{"formula": "layered LiCrO2", "sg": "R-3m", "xc": "WC", "remark": "not the ground state", "largest spin moment on one atom [μB]": 2.687, "expt.": "ordered moment 2.68 μB (for Cr, neutron diffraction)"}
{"formula": "WTa4Te10", "sg": "Cm", "case": "point defect V_Ta⁰ (site 4 of 4), supercell size: 45 atoms, reference: pure elements", "xc": "r2SCAN+rVV10", "formation energy [eV]": 2.87}
{"formula": "MoWS4", "sg": "Cmm2", "xc": "rVV10", "volume [Å³ per atom]": 18.8}
{"formula": "ScYCSe", "sg": "R3m", "case": "(11-20) slab, 5.4 Å thick layer", "xc": "r2SCAN+rVV10", "surface energy [J/m²]": 1.64}